DFT results

Au1 I4 Li1 in P21/c by hybrid DFT (HSE06) => computed band gap 1.2 eV
Li2CuO2 in C2/m by DFT (r2SCAN) => volume per atom 9 Å³/atom [measured: Li2CuO2 (Immm): volume = 9.85 Å³/atom (diffraction)]
Na2 Se5 Si2 in Cmcm by r2SCAN+rVV10 => computed Kane energy at the minimum direct band gap 0.02 eV
I2 Pb1 in I41/amd by r2SCAN+rVV10 => ΔE_f -0.7 eV atom⁻¹ [measured: I2 Pb1 (P-3m1): formation enthalpy = -175.48 kJ/mol, or -0.60624 eV/atom (298 K)]
kyawthuite (BiSbO4) by hybrid DFT (HSE06) => computed smallest valence-to-conduction band separation at the same k-point 4.42 eV
Al10 Si2 W3 in Cm by DFT-PBE => volume per atom 16 Å³/atom
Au1 K2 in I4/mmm by r2SCAN+rVV10 => total magnetic moment per atom 0.0 μB per atom
Al1 B2 Be2 in P-3m1 by DFT (r2SCAN) => total magnetic moment per atom 0.0 μB per atom
Br2 Cl2 K1 Sb1 in P2/c by r2SCAN+rVV10 => density ρ 3.44 g/cm³, E_hull (compound itself excluded from the hull) 20 meV/atom, cohesive energy E_c 2.86 eV atom⁻¹
Cu1 Se1 in P63mc by DFT-PBEsol => electrical resistivity at 300 K 24 μΩ cm
S1 Sc1 in P63/mmc by DFT (r2SCAN) => density ρ 3.59 g/cm³, E_hull (compound itself excluded from the hull) -52 meV/atom, density of states at the Fermi energy 0.39 per eV per atom [measured: S1 Sc1 (NaCl type, Fm-3m): density = 3.66 g/cm³ (298 K)]
Sn2 Te3 Tl1 in P-3m1 by r2SCAN+rVV10 => total magnetic moment per atom 0.0 μB per atom